crystal  space group  system  functional  remark  result  measured
Li₂N₃  C2/m  -  rev-vdW-DF2  -  DOS within ~0.2 eV of EF 0.090 states/eV per atom  -
InGaS₂  I222  -  PET-OMAD-S (machine-learned potential)  -  volume 22.0 A^3/atom  -
Ag4ClI3  P3m1  -  LDA  -  mh* (harmonic average over directions) 0.540 m_0  -
Li2AuP  P63/mmc  -  r²SCAN  without LO-TO splitting  highest phonon wavenumber at q = 0 (without LO–TO splitting) 433 cm⁻¹  -
YScF₆  P3̄m1  -  PBEsol  -  calculated Eg (direct) 5.750 eV  -
Sr₂ZrTiO₆  P4/mcc  +3% biaxial strain in the (001) plane, other dimensions held  PET-OMAD-S (machine-learned potential)  -  total energy per atom referenced to zero strain 23.62 meV atom⁻¹; direction-averaged in-plane stress σip (positive for tension) 9.277 GPa  -
Pt₄GeSi₃  Pm  +1% uniaxial strain along [100]  LDA  -  DOS within ~0.2 eV of EF 0.235 states/eV per atom; total energy per atom referenced to zero strain 0.769 meV atom⁻¹; longitudinal stress in uniaxial tension (+) or compression (−) 1.512 GPa  -
TiO2  P3121  -  r²SCAN  -  ΔHf -3.22 eV per atom  TiO2 (TiO2 type): formation enthalpy = -945 kJ/mol
Pt₂GeSi  Pmma  -  PBE  -  volume 15.6 A^3/atom  -
fcc nickel  -  -  CHGNet 0.3.0 (machine-learned potential)  -  bulk elastic modulus 216 GPa  bulk modulus = 186 GPa (fcc)
GeS  -  sheet, -0.5% biaxial strain in its plane  PBE  without LO-TO splitting  highest phonon wavenumber at q = 0 (without LO–TO splitting) 333 cm⁻¹  -
Sn₆SSe₂Te₃  C2/m  -  PET-OMat-S (machine-learned potential)  without LO-TO splitting  highest phonon wavenumber at q = 0 (without LO–TO splitting) 134 cm⁻¹  -
TaVO₅  P2₁/m  -3% uniaxial strain along [100]  r²SCAN  -  volume 12.6 A^3/atom  unstrained TaVO5 (Pnma): volume = 16.19 Å³/atom (diffraction)
NbW₃Se₈  P6̄m2  +2% biaxial strain in the (0001) plane  r2SCAN+rVV10  -  ε⊥ (normal to the (0001) plane) -0.813 %  -
K₂MgF₂Cl₂  I4/mmm  -  PBEsol  -  ΔHf -2.46 eV per atom  -
FeAsS  P21/c  -  LDA  -  conduction-band effective mass 2.69 m_0  -
rock salt zirconium(III) nitride  Fm3̄m  -  PBE  -  DOS within ~0.2 eV of EF 0.332 states/eV per atom; average Fermi velocity 10.29 10⁵ m/s  -
CsKNiF₆  F4̄3m  -  PBEsol  -  GH 7.54 GPa; E_VRH 20.07 GPa; C11 31.83 GPa; C12 13.86 GPa; C44 6.70 GPa  -
VMoSi  P-62m  at 3 GPa  r²SCAN  -  DOS within ~0.2 eV of EF 0.412 states/eV per atom  -
MoWCO  P3m1  -  PBE  -  volume 12.3 A^3/atom  -
Mg3SeTe2  P63mc  -  GLLB-SC  -  conduction-band effective mass 0.24 m_0  -
zinc-blende CdTe  F-43m  -  CHGNet 0.3.0 (machine-learned potential)  -  volume 36.5 A^3/atom  volume = 34.01 Å³/atom (diffraction)
GaAl₃N₄  C2/m  -  HSE06@PBE  -  calculated VBM–CBM gap 4.01 eV  Al0.75Ga0.25N (alloy, wurtzite, P63mc): band gap = 5.25 eV (film, 300 K, deep-UV photoluminescence)
HfWN2  P-6  -  PBE  -  lattice parameter a 5.253 angstrom; length of lattice vector c 5.856 angstrom; crystal density 13.89 g/cm³; mean NN distance 2.101 angstrom; shortest N nearest-neighbour distance 2.017 angstrom; first-shell N bond distance (max.) 2.226 angstrom  -